First-principles data

Task: estimate the B3LYP result for VCsI3 in P63/mmc (remark: not the ground state; without LO-TO splitting).
Answer: highest phonon wavenumber at q = 0 (without LO–TO splitting) 207 cm⁻¹

Task: estimate the vdW-DF3-opt1 result for TlLi2I3 in P-4m2.
Answer: average volume per atom 33 Å³/atom

Q: What does TASK give for HfSe2 (hafnium(IV) selenide) in Pbca?
A: The theoretical lowest direct band-gap energy E_dir is 1.741 eV.
Experiment gives HfSe2 (1T, P-3m1) a smallest direct gap of 2.02 eV (reflectivity).

Task: estimate the PET-MAD-S 1.6 (machine-learned potential) result for Cd3ZnZr2Y2 in I4mm.
Answer: G_VRH 19.11 GPa, Young's modulus E in the Hill approximation 52.69 GPa, highest Gamma-point phonon wavenumber of the calculated cell 173.8 cm⁻¹, alloy formation enthalpy from the P4/mmm parent compounds YZrZn2 and YZrCd2 18.27 meV atom⁻¹, ν (Hill average) 0.379 and longitudinal wave speed cL in a polycrystal 3.764 km s⁻¹